Simulation summary

At the MS0 level, a sheet of 1T-vanadium(II) bromide (2-layer slab) (remark: not the ground state) shows a largest spin moment on one atom of 2.681 μB. At the SCAN+rVV10 level, BeMnTe2 in Cm, no. 8 (remark: not the ground state) shows a largest spin moment on one atom of 4.442 μB. According to HSE06, a Mn dopant on a vanadium site (Mn(V)) (site 3 of 3) in Al2WV3C2 in P3m1, no. 156 (1/12 substitution) has a largest spin moment on one atom of 3.336 μB. According to HSE06, barium cobalt tantalate in P-3m1, no. 164 has a largest spin moment on one atom of 2.708 μB. According to WC, CaTi2O4-type magnesium chromite (remark: not the ground state) has a largest spin moment on one atom of 2.761 μB. When MgCr2O4 (I41/amd) is measured, the ordered moment is 1.63 μB (for Cr, neutron powder diffraction). At the HSE06 level, Cs3HoY2Se6 in C2/m, no. 12 shows a largest spin moment on one atom of 3.943 μB. According to HISS, Ni3Fr2S4(110) surface in Fmmm, no. 69 (7.6 Å thick film) has a largest spin moment on one atom of 0.817 μB. According to HSE06, a sheet of Co2TeO3Cl2 in P21/m (1 layer) has a largest spin moment on one atom of 2.668 μB. According to HSE06, a (001) film of copper(II) orthovanadate (~12 Å thick) (remark: doubtful) has a largest spin moment on one atom of 0.762 μB. At the GAM level, IrBaSbO6 in P312, no. 149 shows a largest spin moment on one atom of 1.107 μB. According to BLYP, the neutral H self-interstitial (H(i)) in MgFr2H4 in I4/mmm, no. 139 (35-atom host supercell) (remark: doubtful: differences from other cells or methods may come from unequal k-meshes, smearings or other settings) has a largest spin moment on one atom of 0.269 μB. According to r2SCAN+rVV10, a Hf dopant on a Cu site (Hf(Cu)) in CZTSe in I-42m, no. 121 (1/8 substitution) has a largest spin moment on one atom of 0.152 μB. At the HSEsol level, Cr3Ti4N7 in I4mm, no. 107 (remark: not the ground state) shows a largest spin moment on one atom of 2.488 μB. At the r2SCAN level, CoAuNa2O4(010) surface in Amm2, no. 38 (9.0 Å thick film) (remark: not the ground state) shows a largest spin moment on one atom of 1.631 μB. At the LDA level, a sheet of GaCrSe3 in P2_1/m, no. 11 (2-layer slab) shows a largest spin moment on one atom of 3.152 μB. According to PBEsol, RbCeS2 in R-3m has a largest spin moment on one atom of 0.912 μB. At the TASK level, RhRb5SeO2 in P4/mmm, no. 123 shows a largest spin moment on one atom of 1.425 μB. According to r2SCAN+SOC, AuURbSe3(110) surface in Cmcm, no. 63 (7.9 Å thick film) has a largest spin moment on one atom of 2.073 μB. At the r2SCAN level, RhCoLa2O6(11-20) surface in R-3, no. 148 (5.6 Å thick film) shows a largest spin moment on one atom of 1.819 μB. At the r2SCAN+D3(BJ) level, a Se dopant on a Cl site (Se(Cl)) in ZnAg2Cl4 in I-4, no. 82 (12.5% Se doping) (remark: doubtful: the cells may differ in a second way, such as a distortion that only some of them made, so their differences needn't come from the stated change) shows a largest spin moment on one atom of 0.440 μB. According to r2SCAN, europium(III) fluoride(100) surface in Pnma, no. 62 (9.9 Å thick film) has a largest spin moment on one atom of 5.970 μB. At the HISS level, MnCu2SiS4(100) surface in I-42m, no. 121 (13.2 Å thick film) shows a largest spin moment on one atom of 4.410 μB. At the WC level, OsBa2HO6 in Cm, no. 8 (remark: not the ground state) shows a largest spin moment on one atom of 0.558 μB. According to r2SCAN-L, a Mn dopant on a Nb site (Mn(Nb)) in rhombohedral potassium niobate in R3m, no. 160 (1/7 substitution) has a largest spin moment on one atom of 2.582 μB. According to r2SCAN, Mg16PSe15 in Imm2 has a largest spin moment on one atom of 0.488 μB. According to PBEsol+U, MnMgRb2F6 in Fm-3m, no. 225 has a largest spin moment on one atom of 4.691 μB. According to r2SCAN, U2O2Te(101) surface in I4/mmm, no. 139 (7.4 Å thick film) has a largest spin moment on one atom of 2.740 μB. According to HSE12s, rutile vanadium dioxide(110) surface in P4_2/mnm, no. 136 (12.8 Å thick film) has a largest spin moment on one atom of 0.901 μB. At the r2SCAN level, a (100) film of potassium manganese fluoride (~9 Å thick) (remark: not the ground state) shows a largest spin moment on one atom of 4.416 μB. At the r2SCAN level, the (100) surface of TlNi3O6 in C2/m (9.4 Å film) shows a largest spin moment on one atom of 0.929 μB. At the r2SCANh level, NbMnZn2O6 in P1, no. 1 shows a largest spin moment on one atom of 3.458 μB. According to HSE06, RuCs2Cl2Br4 in I4/mmm, no. 139 has a largest spin moment on one atom of 1.455 μB.